Computed values

MnTe in P63/mmc, at 4 GPa by SevenNet-l3i5 (machine-learned potential) → cell volume per atom 17.0 A^3/atom; vs observed: MnTe (Fm-3m) at ambient pressure: volume = 26.73 Å³/atom (diffraction)
orthorhombic Cs3Nb2O9Ta in Cmmm by PBEsol → cell volume per atom 13.8 A^3/atom
rhombohedral Au4BeSe6 in R-3m by PBE → cell volume per atom 26.9 A^3/atom
tetragonal ordered Sn0.5Ge0.5 in I-4m2 by PET-MAD-S 1.6 (machine-learned potential) → cell volume per atom 23.4 A^3/atom
rhombohedral ordered In0.5Ga0.5P0.5Sb0.5 in R3m, under biaxial strain of -0.5% in the (0001) plane by PBEsol → cell volume per atom 26.8 A^3/atom
rhombohedral Bi2PbSi in R3m by PET-OMat-S (machine-learned potential) → cell volume per atom 35.3 A^3/atom
PbSn in P4/mmm by r2SCAN+D3(BJ) → cell volume per atom 30.2 A^3/atom
rhombohedral ordered In0.2Ga0.8As in R3m, at p = 2 GPa by PBEsol → cell volume per atom 23.1 A^3/atom
BaSr2V6O18 in C222 by PBE+U → cell volume per atom 15.8 A^3/atom
trigonal N6Sc5Y in P-3m1, under biaxial strain of +2.4% in the (0001) plane by PET-OMAD-S (machine-learned potential) → cell volume per atom 12.1 A^3/atom
monoclinic S4SnV in P2/m, [001] axis strained uniaxially by +0.8% by LDA → cell volume per atom 18.7 A^3/atom
α-tin monoxide in P4/nmm by optB88-vdW → cell volume per atom 19.6 A^3/atom; vs observed: volume = 17.46 Å³/atom (diffraction)
rhombohedral GeHgTe2 in R-3m by PET-MAD-S 1.6 (machine-learned potential) → cell volume per atom 27.6 A^3/atom
orthorhombic Si2TiW in Pmm2, under biaxial strain of -1% in the (001) plane by r2SCAN → cell volume per atom 14.4 A^3/atom
cubic LaNi2S6Sr in Fm-3m by PBEsol → cell volume per atom 18.2 A^3/atom
tetragonal Co2LuP2 in I4/mmm by PBE → cell volume per atom 13.5 A^3/atom
In2Al5As5Sb2 in R3m by GFN1-xTB (tight binding) → cell volume per atom 24.2 A^3/atom
6H-silicon carbide by r2SCAN+D4 → cell volume per atom 10.3 A^3/atom; vs observed: volume = 10.36 Å³/atom (6-layer polytype, diffraction)
Zr3Ta5C8 in R-3m, -0.8% uniaxial strain along [0001] by PBEsol → cell volume per atom 11.5 A^3/atom
monoclinic S4SnTi in Cm, under biaxial strain of -1% in the (100) plane by r2SCAN+D3(BJ) → cell volume per atom 21.1 A^3/atom
hexagonal nickel germanide in P6/mmm by optB88-vdW → cell volume per atom 14.8 A^3/atom; vs observed: NiGe (Pnma): volume = 13.40 Å³/atom (diffraction)
orthorhombic HfLi2PbSe4 in Pmm2 by LDA → cell volume per atom 22.3 A^3/atom
cubic SrF2 in Fm-3m by BLYP → cell volume per atom 17.3 A^3/atom; vs observed: volume = 15.54 Å³/atom (diffraction)
cubic indium bismuthide in Pm-3m by PBE → cell volume per atom 29.7 A^3/atom; vs observed: InBi (P4/nmm): volume = 29.88 Å³/atom (diffraction)
rhombohedral NbReS2Se2 in R3m, under biaxial strain of +3% in the (0001) plane by PBE+D3(BJ) → cell volume per atom 19.6 A^3/atom
YScSi2O7 in C2/m by MACE-MPA-0 (machine-learned potential) → cell volume per atom 12.6 A^3/atom
trigonal ordered Sc0.25In0.25Al0.5N in P3m1 by LDA → cell volume per atom 12.3 A^3/atom
monoclinic IrNi6RuSi8 in Pm by GFN1-xTB (tight binding) (remark: doubtful: it relaxed to a cell whose proportions differ from the given one's by over 8%) → cell volume per atom 14.2 A^3/atom
cubic AlLi2Rh in F-43m by PBEsol → cell volume per atom 13.1 A^3/atom; vs observed: volume = 13.57 Å³/atom (diffraction)
monoclinic ordered HgS0.75Te0.25 in Cm, at p = 4 GPa by CHGNet 0.3.0 (machine-learned potential) (remark: doubtful: it relaxed to a cell whose proportions differ from the given one's by over 8%) → cell volume per atom 26.0 A^3/atom
cubic AlTb3 in Pm-3m, [111] axis strained uniaxially by +1% by SevenNet-0 (machine-learned potential) → cell volume per atom 27.3 A^3/atom
Hf2N2O in Cc by MACE-MPA-0 (machine-learned potential) → cell volume per atom 12.6 A^3/atom